Simulation summary

| Compound | experiment | Method | Mean atomic volume [Å³ per atom] |
|---|---|---|---|
| alpha-PdSn$_{2}$ | volume = 21.37 Å³/atom (diffraction) | LAK | 23.5 |